First-principles data

1. zinc sulphide (ZnS) in P3m1, #156: r²SCAN volume 19.6 Å3/atom; vs measured: ZnS (8-layer polytype, P63mc): volume = 19.71 Å³/atom (diffraction)
2. lithium bismuthide (Li3Bi) in P6_3/mmc, #194, +0.8% uniaxial deformation along [11-20]: vdW-DF-C09 (remark: without LO-TO splitting) highest phonon wavenumber at q = 0 (without LO–TO splitting) 414 cm-1
3. Y2Ni8GaAl intermetallic in Cmmm, #65: GGA-PBEsol density of electronic states g(E) within roughly 0.4 eV on either side of the Fermi level 0.666 states/eV per atom
4. AlH3 in R-3c, -1.6% biaxial strain in the (0001) plane: GGA-PBE c-axis lattice parameter 11.90 Å, density ρ 1.485 g/cm³, average nearest-neighbor distance ⟨dNN⟩ 1.723 Å, min. Al–1NN distance 1.723 Å, distance from Al to its farthest first-shell neighbor 1.723 Å, strain along the (0001) plane normal 0.434 %; vs measured: unstrained AlH3 (R-3c): a = 4.449, c = 11.804 Å (powder); unstrained AlH3 (α, R-3c): density = 1.477 g/cm³
5. magnesium zinc oxide Mg2ZnO3 in P-3m1, #164: GGA-PBEsol (remark: without LO-TO splitting) highest phonon wavenumber at q = 0 (without LO–TO splitting) 615 cm-1
6. tin monoxide (SnO) in P4/nmm, #129, keeping the PbO lattice: LDA incompressibility 21 GPa; vs measured: SnO (P4/nmm): bulk modulus = 35 GPa (powder, energy-dispersive X-ray diffraction under pressure)
7. Zr3Hf3N8 in Imm2: LDA (remark: doubtful: it includes the strain energy of another functional's geometry) E_form -1.91 eV atom⁻¹
8. Fe2Co4TlGa intermetallic in R-3m, #166: PET-OMat-S (machine-learned potential) lowest zone-center optical phonon frequency (negative if imaginary) 94.30 cm-1
9. C15 yttrium dialuminide, (001) in-plane biaxial strain of +1%: GGA-PBE density ρ 3.826 g/cm³, average nearest-neighbor distance ⟨dNN⟩ 2.948 Å, min. Al–1NN distance 2.792 Å, distance from Al to its farthest first-shell neighbor 2.812 Å, strain along the (001) plane normal -0.380 %; vs measured: unstrained YAl2 (Fd-3m): density = 3.933 g/cm³ (X-ray density)
10. InScAlN3 in P21: GGA-PBEsol volume 13.2 Å3/atom
11. vanadium tin platinum selenide VSnPtSe6 in P3m1, #156, +1% uniaxial deformation along [11-20]: rev-vdW-DF2 average transverse strain -0.383 %
12. ruthenium niobium nitride RuNbN in P3m1, #156: GGA-PBEsol density ρ 9.210 g/cm³, average nearest-neighbor distance ⟨dNN⟩ 2.091 Å, length of lattice vector a 3.176 Å, c-axis lattice parameter 4.293 Å, average distance from the Ru site to its 3 nearest neighbors 2.123 Å
13. orthorhombic yttrium chromite, (001) in-plane biaxial strain of -1.5%: GGA-PBE (remark: not the ground state) volume 11.0 Å3/atom
14. sodium sulphide (Na2S) in P6_3/mmc, #194: LDA volume 19.0 Å3/atom; vs measured: Na2S (Fm-3m): volume = 23.39 Å³/atom (diffraction)
15. CoNiSi2 in Pmn21: SevenNet-l3i5 (machine-learned potential) (remark: doubtful: it relaxed to a cell whose proportions differ from the given one's by over 8%) volume 11.9 Å3/atom
16. Pb2SiC in P-6m2, #187: LDA (remark: without LO-TO splitting) highest phonon wavenumber at q = 0 (without LO–TO splitting) 460 cm-1